DFT results

* trigonal Se10 Sn2 Ti1 Zr2 (space group P3m1), neutral tin-on-zirconium antisite defect (site 1 of 2), 45 atoms per supercell: r2SCAN+D3(BJ) avg. 1NN radial relaxation around the defect (+ outward, − inward) 0.024 Å, displacement d$_{max}$ of the most displaced host atom 0.080 Å
* hexagonal PdTe (11-20) surface, thickness t = 6.2 Å: r2SCAN+rVV10 E$_{vac}$ − E$_{F}$ 4.79 eV
* tetragonal Cu1 Ge2 Mn1 Sr1 (100) surface (space group I-4m2), thickness t = 4.2 Å: GGA-PBEsol density of states within about 0.2 eV of the Fermi energy 0.683 states/eV per atom, spin polarization near the Fermi level -18.33 %, largest on-site spin moment 3.554 μ_B
* rhombohedral Bi3 S4 (space group R-3m), nanosheet, 2-layer stack: HSEsol density of states within about 0.2 eV of the Fermi energy 0.283 states/eV per atom
* orthorhombic Cd1 Hg2 S1 Te2 (space group Imm2): r²SCAN calculated band-gap energy 0.00 eV
* Pu (space group Fddd), (010) surface, 6.9 Å film: r²SCAN surface formation energy 2.09 J/m²
* orthorhombic Hf1 O8 Ti1 V2 (100) surface (space group Cmmm), thickness t = 9.7 Å: r2SCAN+rVV10 (remark: doubtful: it includes the strain energy of another functional's geometry) surface formation energy 1.14 J/m²
* orthorhombic ordered Ba$_{0.75}$Ca$_{0.25}$S (space group Cmmm): PET-OMat-S (machine-learned potential) V/N 31.1 Å³ per atom
* Ag2BiSbF8 (space group I4/mmm): GGA-PBEsol K$_{0}$ 82 GPa
* triclinic Hf2 Mo3 N6 Ti1 (space group P1), neutral hafnium vacancy defect (site 1 of 2), 36-atom supercell, elemental reference states: HSE (remark: doubtful: it includes the strain energy of another functional's geometry) E$_{f}$ 4.47 eV
* monoclinic Nb1 S2 Se2 W1 (space group C2/m), nanosheet, 2-layer stack: LDA calculated band-gap energy 0.00 eV
* monoclinic O8 Sr1 V3 (110) surface (space group C2/m), thickness t = 9.3 Å: GGA-PBEsol magnetic moment 0.08 Bohr magnetons per atom
* trigonal Hg1 S1 Te3 Zn3 (11-20) surface (space group P3m1), thickness t = 8.5 Å: HSE (remark: doubtful: it includes the strain energy of another functional's geometry) surface formation energy 0.08 J/m²
* Fr2AgF6 (space group Fm-3m), Zn substituting for Ag, 1 in 4: HSE (remark: doubtful: a missing or small moment may come from starting with too little spin, or none) density of states within about 0.4 eV of the Fermi energy 0.313 states/eV per atom
* orthorhombic S1 Se1 (space group P2$_{1}$2$_{1}$2$_{1}$), arsenic incorporated on the sulfur sublattice (site 2 of 2), 1 out of 16: HSE06+D3(BJ) calculated widest band gap in the vicinity of the Fermi level 0.928 eV, calculated HOMO-LUMO gap 0.859 eV, net spin magnetization integrated over the cell 1 μ_B, largest on-site spin moment 0.282 μ_B
* orthorhombic Al4 Co2 Ru3 Ta1 (010) surface (space group Amm2), thickness t = 8.4 Å: PET-OMat-S (machine-learned potential) surface formation energy 2.18 J/m²
* hexagonal Al2 Sc1 (11-20) surface (space group P6/mmm), thickness t = 11.1 Å: GGA-PBEsol surface formation energy 1.40 J/m²
* trigonal Ge3 Ni1 Pt2 Ti3 (space group P3m1): PET-OMat-S (machine-learned potential) V/N 17.0 Å³ per atom
* tetragonal Nb3 Si2 (space group P4/mbm): HSE density of states within about 0.4 eV of the Fermi energy 0.439 states/eV per atom
* RhPd3Te6 (space group R3), neutral Te vacancy (site 1 of 2), 30-atom cell: optB88-vdW density of states within about 0.4 eV of the Fermi energy 0.570 states/eV per atom
* tetragonal Ge2 Ni1 Ti1 (100) surface (space group P4/nmm), thickness t = 3.7 Å: GGA-PBEsol calculated band-gap energy 0.00 eV
* gamma-WO$_{3}$, germanium incorporated on the tungsten sublattice (site 2 of 2), 1 out of 8: DD-r2SCANH calculated widest band gap in the vicinity of the Fermi level 2.895 eV, calculated HOMO-LUMO gap 2.895 eV, net spin magnetization integrated over the cell 2 μ_B, largest on-site spin moment 0.801 μ_B [experimental value: WO3 (P21/c): band gap = 2.6 eV (n-type)]
* tetragonal Au1 V8 (space group I4/mmm): r2SCAN+SOC density of states within about 0.2 eV of the Fermi energy 0.959 states/eV per atom
* monoclinic Mn2 S4 Ti1 (010) surface (space group C2/m), thickness t = 8.2 Å: HSE (remark: doubtful: it includes the strain energy of another functional's geometry) surface formation energy 0.10 J/m²
* orthorhombic Bi2 O6 Se1 (110) surface (space group Ccce), thickness t = 10.7 Å: HISS+SOC calculated band-gap energy 4.20 eV
* Cd3HgS2Te2 (space group P3m1), (11-20) surface, 4.4 Å film: AM05 ionisation energy 5.65 eV
* RuNi4Al5 (space group P4/mmm), Cd substituting for Al (site 3 of 3), 1 in 20: GGA-PBEsol density of states within about 0.4 eV of the Fermi energy 0.465 states/eV per atom
* monoclinic ordered Cd$_{0.25}$Zn$_{0.75}$O (space group Pm): r2SCAN+D3(BJ)-ATM calculated widest band gap in the vicinity of the Fermi level 0.711 eV, calculated HOMO-LUMO gap 0.711 eV [experimental value: Cd0.25Zn0.75O (alloy, P63mc): band gap = 2.46 eV (film, near-band-edge luminescence)]
* YRu6P4 (space group P-6m2), neutral Ru-on-P antisite (9-fold site), 33-atom cell: MS-PBEl (remark: doubtful: the average over energy may be far from the value at the Fermi level itself, and can even change the other way) density of states within about 0.4 eV of the Fermi energy 0.394 states/eV per atom
* monoclinic S2 Sn1 Zn1 (space group Cm): r2SCAN+D3(BJ) V/N 22.1 Å³ per atom
* monoclinic Cr1 F4 Na2 (010) surface (space group P2$_{1}$/c), thickness t = 4.7 Å: r2SCAN+rVV10 largest on-site spin moment 3.185 μ_B
* monoclinic I6 In1 Y1 (space group C2), nanosheet, 2-layer stack: HSE06+D3 ionisation energy 7.15 eV